We ran HSE06 on TiP<sub>2</sub>Se<sub>3</sub>S<sub>3</sub> (R3) and found that its computed lowest direct bandgap is 2.13 eV. When Rb2SnTeO6 (P-31c) is calculated with HSE06, the computed lowest direct bandgap is 4.42 eV. When LaBi2O4Cl (P21/c) is measured, the band gap is 2.79 eV (powder, optical absorption edge). We ran r2SCAN on LaBi<sub>2</sub>O<sub>4</sub>Cl (P4/mmm) and found that its computed lowest direct bandgap is 2.09 eV. We ran HSE06 on Mg<sub>2</sub>HgF<sub>6</sub> (R3) and found that its computed lowest direct bandgap is 5.21 eV, its ρ is 4.75 g cm⁻³ and its formation energy with respect to competing phases is 56 meV atom⁻¹. We ran HSE06 on CsNaCd2I6 (C2) and found that its computed lowest direct bandgap is 3.76 eV and its ρ is 3.61 g cm⁻³. We ran HSE06 on Fr<sub>2</sub>ZrAs<sub>2</sub> (Pn-3m) and found that its computed lowest direct bandgap is 0.72 eV. We ran HSE06 on Be(CN)<sub>2</sub> (P-43m) and found that its computed lowest direct bandgap is 8.04 eV. When RaBa<sub>2</sub>Br<sub>6</sub> (P-62m) is calculated with HSE06, the computed lowest direct bandgap is 4.97 eV. We ran HSE06 on AgIn<sub>2</sub>PSe<sub>2</sub> (I-4m2) and found that its computed lowest direct bandgap is 0.83 eV. When PbAlF<sub>5</sub> (C2/m) is calculated with HSE06, the computed lowest direct bandgap is 6.81 eV. Experiment gives Fe2TiO5 (alloy, Cmcm) a smallest direct gap of 2.16 eV (diffuse reflectance). When Fe2TiO5 (P-1) is calculated with r2SCAN+U, the computed lowest direct bandgap is 2.22 eV. We ran HSE06 on NaZnAs (P-6m2) and found that its computed lowest direct bandgap is 1.07 eV.